PBE predicts that orthorhombic zinc monoxide in Cmc2_1 (remark: doubtful) has a lattice parameter b of 5.694 Å and a lattice parameter c of 5.304 Å. PBEsol predicts that hexagonal dipalladium silicide in P-62m (at 5 GPa) has a lowest ω_opt(Γ) (< 0 if imaginary) of 56.62 cm^-1. SevenNet-l3i5 (machine-learned potential) predicts that CoNi2Pt in P2/m has a bulk elastic modulus of 228 GPa. LDA gives orthorhombic ordered Sc0.5Al0.5N in Pna2_1 (remark: doubtful: it relaxed to a cell whose proportions differ from the given one's by over 8%) a relative total energy (R-3m phase taken as zero) of 65.70 meV per atom. PET-OMat-S (machine-learned potential) predicts that lanarkite-type lead oxymolybdate (uniaxial strain ∥ [010]: -2%) has a volume per atom of 18 Å3/atom. As measured, unstrained Pb2MoO5 (C2/m) has a volume of 16.98 Å³/atom (diffraction). PBEsol predicts that monoclinic Zn2HfSnO6 in P2_1/c (-3% (010) biaxial strain) has an energy difference ΔE with respect to the unstrained lattice of 21.45 meV per atom and an avg. in-plane stress (+ = tension) of -10.33 GPa. PBE gives hexagonal Ba2CuSe3 in P-6 a volume per atom of 40 Å3/atom. MACE-MPA-0 (machine-learned potential) gives rhombohedral TiV2Si2C5 in R3m a lowest ω_opt(Γ) (< 0 if imaginary) of 98.25 cm^-1. PBE gives rhombohedral ordered PbSe0.5Te0.5 in R-3m (-1% (0001) biaxial strain) a strain perpendicular to the (0001) plane of 1.023 %. PBE+D3(BJ) predicts that trigonal In2GaNAs2 in P3m1 has a density of states N(E) averaged over approximately EF ± 0.2 eV of 0.112 states/eV per atom. PBEsol gives layered hexagonal AlN in P63/mmc (started as P63/mmc) a mean electronic dielectric constant ε∞ of 4.667. In experiments on AlN (P63mc), the electronic permittivity is 4.6. PBEsol predicts that tetragonal BaMn2Bi2 in I4/mmm (using the BaMn2Sb2 cell parameters) has an avg. NN distance rNN of 2.854 Å and a mean distance d_avg of the 4 nearest atoms from the Bi site of 2.684 Å. rigid-ion Morse (force field) gives cubic perovskite strontium titanium trioxide (uniaxial strain ∥ [001]: +2%) an energy difference ΔE with respect to the unstrained lattice of 2.416 meV per atom and a uniaxial tensile stress (negative in compression) of 3.141 GPa. r2SCAN gives rhombohedral Ag2NiCr3O8 in R-3m a maximum site-projected spin moment of 2.670 μB. HSE06+D3(BJ) gives trigonal ordered Cd0.5Zn0.5O in P3m1 a calculated Eg^dir of 1.177 eV. r2SCAN gives a 2D slab of ZrSnTe4 a density of states N(E) averaged over approximately EF ± 0.2 eV of 0.250 states/eV per atom. SCAN predicts that tetragonal Ni3Cu2Al5 in P4/mmm (uniaxial strain ∥ [110]: -1.5%) (remark: doubtful: the k-mesh, or the interpolation on it, may be too coarse) has a density of states N(E) averaged over approximately EF ± 0.2 eV of 0.263 states/eV per atom. LDA gives ZB indium monophosphide (-2% (001) biaxial strain) a lowest ω_opt(Γ) (< 0 if imaginary) of 311.8 cm^-1. LDA predicts that tetragonal YSc2InN4 in I-4m2 (remark: without LO-TO splitting) has a maximum zone-center phonon frequency (no LO-TO splitting) of 522 cm^-1. SevenNet-l3i5 (machine-learned potential) gives tetragonal KNaMgF4 in I4mm a heat of formation of -3.1 eV atom⁻¹. HSE06 gives tetragonal BaTiO3 in P4mm (+3% biaxial strain in the (110) plane, other dimensions held) a calculated bandgap energy of 3.2 eV. When unstrained BaTiO3 (P4mm) is measured, the band gap is 3.4 eV (bulk). PBEsol predicts that Sn2Si3Ge5 in I-4m2 (+2.4% biaxial strain in the (001) plane, other dimensions held) has an avg. NN distance rNN of 2.504 Å, a minimum first-shell distance around Si of 2.470 Å and a distance from silicon to the furthest atom in its first coordination sphere of 2.479 Å. r2SCAN gives L10 NiFe (uniaxial strain ∥ [001]: +2%) a magnetic moment of 1.7 μB per atom. As measured, unstrained Fe0.5Ni0.5 (alloy, Fm-3m) has a saturation moment per atom of 1.65 μB (magnetisation). PBE+D3 gives tetragonal Ag2PbSnSe4 in I-4 (remark: doubtful: it includes the strain energy of another functional's geometry) a heat of formation of -0.3 eV atom⁻¹. GFN1-xTB (tight binding) predicts that hexagonal ordered Nb0.5Ta0.5MoS4 in P-6m2 (at 1 GPa) has a density of states N(E) averaged over approximately EF ± 0.4 eV of 0.440 states/eV per atom. rev-vdW-DF2 predicts that h-BN in P63/mmc (+1.12% shear strain between [1-100] and [11-20]) (remark: without LO-TO splitting) has a maximum zone-center phonon frequency (no LO-TO splitting) of 1353 cm^-1. In experiments on unstrained BN (hexagonal, AA' stacking, P63/mmc), the highest zone-centre phonon is 1367 cm⁻¹ (infrared spectroscopy). LDA predicts that trigonal AuInSSe in P3m1 has an average vF of 3.919 10⁵ m/s. PET-MAD-S 1.6 (machine-learned potential) predicts that tetragonal tungsten triselenide in P-42_1m (remark: without LO-TO splitting) has a maximum zone-center phonon frequency (no LO-TO splitting) of 357 cm^-1. PBEsol gives HfMoN2 in P-6m2 (+1.5% biaxial strain in the (0001) plane) an a-axis lattice constant of 3.022 Å, a lattice parameter c of 5.447 Å, a density ρ of 11.66 g/cc, an avg. NN distance rNN of 2.194 Å, a minimum first-shell distance around Hf of 2.255 Å and a distance from hafnium to the furthest atom in its first coordination sphere of 2.255 Å. LDA gives monoclinic ordered Ga0.75Al0.25N in Cm (remark: doubtful: it includes the strain energy of another functional's geometry) a total energy with respect to the Pm configuration with 38% unlike-atom pairs of 0.710 meV per atom. rigid-ion Morse (force field) gives tetragonal lithium scandium oxide in P4_12_12 a GH of 17.33 GPa, an aggregate Young's modulus Y (VRH) of 48.44 GPa, an elastic modulus C11 of 85.85 GPa, an elastic modulus C12 of 74.83 GPa, an elastic modulus C13 of 67.18 GPa and an elastic modulus C33 of 128.7 GPa. PBE predicts that cubic SiC7 in P-43m has a density ρ of 3.364 g/cc, an avg. NN distance rNN of 1.635 Å, an a-axis lattice constant of 3.811 Å and a mean distance d_avg of the 4 nearest atoms from the Si site of 1.764 Å.